Formula & Space group & Case & Method & Remark & Result & experiment \\
\hline
Mg2CrO4 & Fd-3m & double counting: following, kelvin: 600 & PBEsol+DMFT at 600 K, paramagnetic & - & paramagnetic DFT+DMFT gap 1.6 eV; maximum persistent local magnetic moment along one axis in the paramagnetic state (DMFT) 1.9 Bohr magnetons; max. local √⟨m_z²⟩ (DMFT) 2.24 Bohr magnetons & - \\
Mg2Mn3O8Re & C2/m & - & DFT (r2SCAN) & - & net magnetic moment μ 0.43 μB/atom & - \\
CsCl-type MgTl & - & - & DFT (r2SCAN) & - & net magnetic moment μ 0.00 μB/atom & - \\
Sn3Ir2Te3 & R-3 & - & r2SCAN+rVV10 & - & ρ_calc 9.04 g/cm3; decomposition energy (negative if stable) 40 meV/atom; atomization energy per atom 4.55 eV per atom & - \\
BiCl6Cs2Cu & P63mc & - & r2SCAN+rVV10 & - & atomic volume 28.8 Å3/atom & - \\
LaLuAl2O6 & R3 & - & hybrid DFT (HSE06) & - & computed band-gap energy 6.76 eV & - \\
F6KTa & R-3 & - & PBE0 & - & computed band-gap energy 9.35 eV & - \\
Br5CsK2Rb2 & Immm & - & DFT (r2SCAN) & - & computed band-gap energy 4.91 eV & - \\
CsPaS3 & P63/mmc & - & r2SCAN+rVV10 & - & ρ_calc 4.82 g/cm3; decomposition energy (negative if stable) 26 meV/atom; atomization energy per atom 5.19 eV per atom & - \\
I6Na2Te & P-31m & - & hybrid DFT (HSE06) & - & computed band-gap energy 2.46 eV & - \\
B2BiNaO6 & R-3 & - & DFT (r2SCAN) & - & computed band-gap energy 2.17 eV & - \\
RbAlTe2 & I4/mcm & - & DFT-PBE & - & computed band-gap energy 1.85 eV & - \\
AgMgSc & P-62m & - & DFT (r2SCAN) & - & ΔEf -0.18 eV per atom & - \\
GdMg7 & Fm-3m & - & DFT (r2SCAN) & - & ΔEf 0.01 eV per atom & - \\
Cu4LaZn & P-6m2 & - & DFT (r2SCAN) & - & net magnetic moment μ 0.00 μB/atom & - \\
LaRhS3 & Pnma & - & hybrid DFT (HSE06) & - & computed band-gap energy 1.24 eV & - \\
CuCoO2(OH)2 & Pmc21 & - & r2SCAN+rVV10 & the magnetic order is undecided & net magnetic moment μ 0.25 μB/atom & - \\
Mn2Te2Zr7 & Imm2 & - & DFT (r2SCAN) & - & maximum magnetic moment on an individual atom 2.81 Bohr magnetons; saturation magnetic polarisation Js 0.00 T; absolute spin polarisation at the Fermi level 0.0 %; FM stabilisation energy against the most favourable competing order -48 meV per magnetic atom & - \\
CeO6PaRa2 & C2/m & - & DFT (r2SCAN) & the magnetic order is undecided & net magnetic moment μ 0.10 μB/atom & - \\
Ta6Ni7Ir2Pt5 & Cm & - & DFT (r2SCAN) & - & rigidity modulus 86 GPa; Young modulus 232 GPa & - \\
AsPdSc & F-43m & - & r2SCAN+rVV10 & - & net magnetic moment μ 0.00 μB/atom & - \\
Co2Np & R3m & - & DFT (r2SCAN) & - & bulk modulus K 110 GPa & - \\
I3La & Fddd & - & DFT (r2SCAN) & - & ρ_calc 4.10 g/cm3; decomposition energy (negative if stable) 32 meV/atom; atomization energy per atom 3.67 eV per atom & I3La (Cmcm): cohesive energy = 3.67 eV per atom (heats of formation); I3La (orthorhombic, Cmcm): density = 5.6 g/cm³ (298 K) \\
Ag(OH)F & Cc & - & DFT (r2SCAN) & - & computed minimum direct band gap 0.55 eV & - \\
KNi2SeTe & I4mm & - & DFT (r2SCAN) & - & ρ_calc 5.47 g/cm3; decomposition energy (negative if stable) 29 meV/atom; atomization energy per atom 3.54 eV per atom; N(EF) 0.44 per eV per atom & - \\
AsMn2RbTe & I4mm & - & DFT (r2SCAN) & - & ρ_calc 4.73 g/cm3; atomization energy per atom 3.25 eV per atom & - \\
U3Si2C2 & I4/mmm & - & DFT (r2SCAN) & - & ρ_calc 11.15 g/cm3; decomposition energy (negative if stable) -59 meV/atom; atomization energy per atom 6.23 eV per atom; N(EF) 1.11 per eV per atom & - \\
hexagonal CsNiF3 & P63/mmc & compare: structure & RPBE & - & volume calculated with the RPBE functional 20.62 Å3/atom; ΔEf (RPBE) -2.114 eV per atom; maximum atomic moment m_max at the RPBE level 1.65 Bohr magnetons & volume = 17.60 Å³/atom (diffraction) \\
CuHgTeI & Pmc21 & - & r2SCAN+rVV10 & - & net magnetic moment μ 0.00 μB/atom & - \\
FeNiO5P & C2/c & transition: Néel & r2SCAN+U fit to orders, mean field & - & mean-field Néel temperature T_N from energy mapping 361 K & - \\
Li2NiO8Y4 & C2/m & - & hybrid DFT (HSE06) & - & computed band-gap energy 5.01 eV & - \\
Rb2K3PuCl8 & C2/m & - & r2SCAN+rVV10 & - & atomic volume 33.5 Å3/atom & - \\